Simulation summary

CaMg<sub>2</sub>As<sub>2</sub> (P-3m1); HSE06@PBE; computed lowest direct band-gap energy E<sub>dir</sub> 2.398 eV
AgCu<sub>2</sub>Al (Imm2); PBEsol; lattice parameter along the a axis 3.711 angstrom; b 3.745 angstrom; unit cell dimension c 23.19 angstrom; density 8.099 g cm⁻³; average nearest-neighbor distance ⟨d<sub>NN</sub>⟩ 2.609 angstrom; d<sub>min</sub>(Ag–first shell) 2.636 angstrom
BaAl<sub>2</sub>HfO<sub>6</sub> (P4/mmm); PBEsol; computed bandgap energy 2.05 eV
arsenic sulfoiodide (Pnma), ε<sub>biax</sub> = +1% in the (001) plane; r2SCAN+D3(BJ); computed bandgap energy 1.57 eV
GaAlP2 (P3m1), at 2 GPa; SevenNet-l3i5+D3(BJ) (machine-learned potential); lowest q = 0 optical phonon frequency ν<sub>opt</sub> (minus sign if imaginary) 93.50 1/cm
thallium (Fm-3m); LDA; atomic volume 27.5 Å3/atom; vs observed: Tl (P63/mmc): volume 28.57 Å³/atom (297 K, diffraction)
Zr3Mo3C2N4 (P-3m1); PBEsol; bulk modulus B 274 GPa
Ti5Co11 (P4mm); AM05 (remark: doubtful: it includes the strain energy of another functional's geometry); formation energy from the elements -0.25 eV atom⁻¹
ordered Sc<sub>0.25</sub>In<sub>0.25</sub>Al<sub>0.5</sub>N (I-4), under uniaxial strain of -1.2% in the [001] direction; PET-OMAD-S (machine-learned potential); atomic volume 12.4 Å3/atom
Ba2FeNbO6 (P4/mmm); r2SCAN+rVV10 (remark: not the ground state); N(E) within ~0.2 eV of E<sub>F</sub> 0.137 states/eV per atom; DOS spin polarization near E<sub>F</sub> -49.10 %; maximum atom-resolved spin moment 3.995 Bohr magnetons
PbSnCl4, sheet; r2SCAN; EA 4.23 eV
CaZnSi<sub>2</sub>O<sub>6</sub> clinopyroxene, +0.75% [100]/[010] shear strain; r2SCAN; average nearest-neighbor distance ⟨d<sub>NN</sub>⟩ 1.729 angstrom; d<sub>min</sub>(O–first shell) 1.590 angstrom; maximum first-shell O–neighbour separation r<sub>max</sub> 1.687 angstrom
ordered Mg<sub>0.375</sub>Zn<sub>0.625</sub>O (Pm), uniaxial ε_[001] = +2%, ε<sub>⊥</sub> = 0; rigid-ion Morse (force field); strain energy E<sub>s</sub> 2.757 meV per atom; σ (uniaxial, tension positive) 3.687 GPa
ordered In<sub>0.5</sub>Al<sub>0.5</sub>P<sub>0.25</sub>As<sub>0.75</sub> (R3m), (11-20) biaxial strain, ε<sub>∥</sub> = -2.4%, ε<sub>⊥</sub> = 0; PBEsol; N(E) within ~0.2 eV of E<sub>F</sub> 0.418 states/eV per atom; strain energy E<sub>s</sub> 14.10 meV per atom; average in-plane stress (tensile positive) -4.972 GPa
ScGa<sub>3</sub>O<sub>6</sub> (Cm), ε<sub>biax</sub> = +1.6% in the (001) plane; PBEsol; computed lowest direct band-gap energy E<sub>dir</sub> 2.723 eV
Ti<sub>3</sub>Nb<sub>2</sub>Cr<sub>3</sub>N<sub>8</sub> (Pm), (010) biaxial strain, ε<sub>∥</sub> = +3.6%, ε<sub>⊥</sub> = 0; PBEsol; net spin moment 0.40 μ_B/atom
Hf<sub>3</sub>NbO<sub>8</sub> (Pm-3m), ε<sub>biax</sub> = -1.5% in the (001) plane; r2SCAN; atomic volume 10.3 Å3/atom
LaLuNb<sub>2</sub>O<sub>8</sub> (C2); SevenNet-l3i5 (machine-learned potential); lowest q = 0 optical phonon frequency ν<sub>opt</sub> (minus sign if imaginary) 96.56 1/cm
Sr<sub>2</sub>TiGeO<sub>6</sub> (Fm-3m), under an applied pressure of 5 GPa; PW91; computed bandgap energy 2.91 eV
ordered CdSe<sub>0.5</sub>Te<sub>0.5</sub> (P3m1), ε<sub>biax</sub> = +0.8% in the (0001) plane; PET-OMAD-S+D3(BJ) (machine-learned potential); strain energy E<sub>s</sub> 0.925 meV per atom; average in-plane stress (tensile positive) 0.604 GPa
NiAs-type manganese antimonide, (10-10)-layered antiferromagnetic order; PBEsol; computed bandgap energy 0.00 eV
Pb2In2O5 (Ima2); SevenNet-l3i5 (machine-learned potential); bulk modulus B 66 GPa
Ta7WC6Si2 (Cm); PBE; d<sub>min</sub>(Si–first shell) 2.127 angstrom; maximum first-shell Si–neighbour separation r<sub>max</sub> 2.605 angstrom
IrPt<sub>3</sub>Si<sub>4</sub> (Pm); r2SCAN; d<sub>min</sub>(Ir–first shell) 2.401 angstrom; maximum first-shell Ir–neighbour separation r<sub>max</sub> 2.951 angstrom
ordered BaAgP<sub>0.5</sub>As<sub>0.5</sub> (P-6m2); SevenNet-0 (machine-learned potential); lowest q = 0 optical phonon frequency ν<sub>opt</sub> (minus sign if imaginary) 54.44 1/cm
ordered NbMoGe<sub>1.5</sub>Si<sub>2.5</sub> (Amm2); r2SCAN; N(E) within ~0.4 eV of E<sub>F</sub> 0.280 states/eV per atom
LiAu3 (I4/mmm); PBEsol; N(E) within ~0.2 eV of E<sub>F</sub> 0.234 states/eV per atom; Fermi velocity averaged over the Fermi surface 10.84 10⁵ m/s
TiPtNi<sub>2</sub>Si<sub>4</sub> (Pm); SCAN (remark: doubtful: it includes the strain energy of another functional's geometry); formation energy from the elements -0.50 eV atom⁻¹
CoBrCl, sheet, under an in-plane biaxial strain of +1%; MACE-MPA-0 (machine-learned potential); strain energy E<sub>s</sub> 1.355 meV per atom; mean in-plane 2D stress (positive = tensile) 0.552 N/m
LaYN2 (P4/mmm); AM05 (remark: doubtful); N(E) within ~0.2 eV of E<sub>F</sub> 0.085 states/eV per atom
NiAs-type titanium arsenide (P6<sub>3</sub>/mmc); PET-MAD-S 1.6 (machine-learned potential); lowest q = 0 optical phonon frequency ν<sub>opt</sub> (minus sign if imaginary) 186.8 1/cm
Zr<sub>4</sub>AlN<sub>3</sub> (P6<sub>3</sub>/mmc); PBE; N(E) within ~0.4 eV of E<sub>F</sub> 0.269 states/eV per atom